{"formula": "copper selenophosphate", "sg": "P4̄3m, cubic", "xc": "DFT (PBEsol)", "cell volume per atom [Å^3/atom]": 20.1, "observed": "Cu3PSe4 (Pmn21): volume = 20.45 Å³/atom (diffraction)"}
{"formula": "ordered Cd₀.₂Zn₀.₈Te", "sg": "I4̄m2, tetragonal", "xc": "mBEEF", "remark": "doubtful: it includes the strain energy of another functional's geometry", "heat of formation [eV/atom]": -0.52}
{"formula": "CsCaP", "sg": "P4/nmm", "case": "-1% biaxial strain in the (001) plane", "xc": "r2SCAN meta-GGA", "lattice constant a [angstrom]": 5.032, "c-axis lattice parameter [angstrom]": 8.172, "calculated density [g cm⁻³]": 3.274, "mean nearest-neighbour distance [angstrom]": 3.157, "shortest bond length from P to its first coordination sphere [angstrom]": 2.891, "maximum first-shell P–neighbour separation r_max [angstrom]": 2.891}
{"formula": "MgZrRuRh", "sg": "F4̄3m, cubic", "xc": "r2SCAN meta-GGA", "cell volume per atom [Å^3/atom]": 16.1}
{"formula": "LaAgCuZn₃", "sg": "P6̄m2, hexagonal", "xc": "LAK", "average DOS within approximately ±0.2 eV of the Fermi level [states/eV per atom]": 0.477}
{"formula": "HfZr₂SnC₄", "sg": "P3m1, trigonal", "xc": "HSE06 hybrid DFT", "computed band gap [eV]": 1.48}
{"formula": "ScAg₅Si", "sg": "P4/mmm, tetragonal", "xc": "DFT (PBEsol)", "remark": "without LO-TO splitting", "ω_max(Γ) [cm^-1]": 277}
{"formula": "CdZn₃S₃Te", "sg": "P3m1, trigonal", "case": "+0.75% uniaxial deformation along [11̄00]", "xc": "HSE06 hybrid DFT", "lattice constant a [angstrom]": 4.064, "c-axis lattice parameter [angstrom]": 13.26, "calculated density [g cm⁻³]": 4.684, "mean nearest-neighbour distance [angstrom]": 2.417, "shortest bond length from S to its first coordination sphere [angstrom]": 2.332, "maximum first-shell S–neighbour separation r_max [angstrom]": 2.548}
{"formula": "Rh₄SiP", "sg": "R3̄m, rhombohedral", "xc": "r2SCAN meta-GGA", "c-axis resistivity–mean free path product [10⁻¹⁶ Ω m²]": 7.193}
{"formula": "Ti₃Zn₂Ga", "sg": "P4/mmm, tetragonal", "case": "+0.75% (001) biaxial strain", "xc": "WC+SOC", "computed band gap [eV]": 0.00}
{"formula": "CsCl-type MnRh", "case": "under biaxial strain of +2.4% in the (110) plane, other dimensions fixed", "xc": "r2SCAN meta-GGA", "net magnetization [Bohr magnetons per atom]": 2.12}
{"formula": "ScNi₂Si", "sg": "P6₃/mmc, hexagonal", "xc": "r2SCAN meta-GGA", "phonon resistivity ρ_ph perpendicular to c at T = 300 K [uOhm cm]": 10.44, "phonon-induced electrical resistivity in the c direction at 300 K [uOhm cm]": 34.21, "electron-phonon coupling constant λ": 0.285, "300 K electron mean free path [nm]": 9.404}
{"formula": "HfPtAg2", "sg": "I4/mmm", "xc": "LAK", "heat of formation [eV/atom]": -0.32}
{"formula": "barium hexafluoroplumbate", "sg": "R3̄, rhombohedral", "xc": "HSE06 hybrid DFT", "computed minimum direct energy gap [eV]": 5.494}
{"formula": "ZrCo2Sn", "sg": "I4/mmm", "xc": "r²SCAN+rVV10", "net magnetization [Bohr magnetons per atom]": 0.50, "observed": "ZrCo2Sn (Fm-3m): saturation moment per atom = 0.45 μB (polycrystal, SQUID magnetometry)"}
{"formula": "AgPN₂", "sg": "I4̄2d, tetragonal", "case": "at a pressure of 8 GPa", "xc": "DFT (PBEsol)", "lowest optical-branch frequency at the BZ center (negative for an imaginary mode) [cm^-1]": 99.37, "relative permittivity ε_r (electronic contribution, averaged over directions)": 6.184, "n_avg (long-wavelength limit, mean over directions)": 2.487, "extraordinary minus ordinary refractive index": -0.075}
{"formula": "RbInO₂", "sg": "R3̄m, rhombohedral", "xc": "HSE06 hybrid DFT", "computed minimum direct energy gap [eV]": 3.815}
{"formula": "SrCdWMoO₈", "sg": "I4̄, tetragonal", "xc": "DFT (PBEsol)", "lowest optical-branch frequency at the BZ center (negative for an imaginary mode) [cm^-1]": 78.40, "relative permittivity ε_r (electronic contribution, averaged over directions)": 4.288, "n_avg (long-wavelength limit, mean over directions)": 2.071, "extraordinary minus ordinary refractive index": -0.003}
{"formula": "In4NAs3", "sg": "R3m", "xc": "GFN1-xTB (tight binding)", "cell volume per atom [Å^3/atom]": 24.6}
{"formula": "Ba2BiTaO6", "sg": "C2/m", "case": "+3% biaxial strain in the (100) plane, other dimensions held", "xc": "optB88-vdW", "computed minimum direct energy gap [eV]": 2.599, "observed": "Ba2BiTaO6 (R-3): band gap = 3.2 eV (film, 40 nm, optical absorption)"}
{"formula": "CrHfAs2", "sg": "P-3m1", "case": "+1% biaxial strain in the (0001) plane", "xc": "N12", "average DOS within approximately ±0.4 eV of the Fermi level [states/eV per atom]": 0.543, "largest single-site spin moment (m_max) [Bohr magnetons]": 2.251, "total energy per atom referenced to zero strain [meV atom⁻¹]": 1.642, "average in-plane stress (tensile positive) [GPa]": 1.591}
{"formula": "Sr₂AuAs", "sg": "R3̄m, rhombohedral", "xc": "DFT (PBEsol)", "elastic tensor component C44 [GPa]": 29.28, "Poisson's ratio ν_H in the Hill approximation": 0.280, "longitudinal sound velocity v_l (polycrystalline) [km/s]": 2.880, "isotropic aggregate V_S [km/s]": 1.591, "Debye temperature from elastic wave velocities [K]": 168.5}
{"formula": "Mg₂Zn₃S₄Te", "sg": "R3m, rhombohedral", "case": "+1.5% (0001) biaxial strain", "xc": "DFT (PBEsol)", "cell volume per atom [Å^3/atom]": 22.7}
{"formula": "ZrVAg", "sg": "P4/nmm, tetragonal", "case": "at a pressure of 5 GPa", "xc": "AM05", "cell volume per atom [Å^3/atom]": 16.6}
{"formula": "TaAuAl", "sg": "I4mm", "xc": "PET-OMAD-S (machine-learned potential)", "remark": "without LO-TO splitting", "ω_max(Γ) [cm^-1]": 306}
{"formula": "Pb₄S₂SeTe", "sg": "I4̄2m, tetragonal", "xc": "r2SCAN meta-GGA", "heat of formation [eV/atom]": -0.40}
{"formula": "Au₂Bi₂O₂SSe", "sg": "P4mm, tetragonal", "xc": "DFT-LDA", "remark": "without LO-TO splitting", "ω_max(Γ) [cm^-1]": 432}
{"formula": "CsH₂I", "sg": "Pmmn, orthorhombic", "case": "+0.8% (001) biaxial strain", "xc": "MS2", "total energy per atom referenced to zero strain [meV atom⁻¹]": 0.161, "average in-plane stress (tensile positive) [GPa]": 0.120}
{"formula": "CuAgAl₂Se₂Te₂", "sg": "P1, triclinic", "xc": "PET-OMAD-S (machine-learned potential)", "K_0 [GPa]": 57}
{"formula": "FrLuS2", "sg": "P63/mmc", "xc": "r²SCAN+D3(BJ)", "computed band gap [eV]": 2.39}
{"formula": "Ta4RhCu", "sg": "Cmmm", "xc": "DFT (PBEsol)", "cell volume per atom [Å^3/atom]": 16.2}
{"formula": "Pb₃Sn₂Se₄Te", "sg": "R3m, rhombohedral", "xc": "DFT (PBEsol)", "cell volume per atom [Å^3/atom]": 28.5}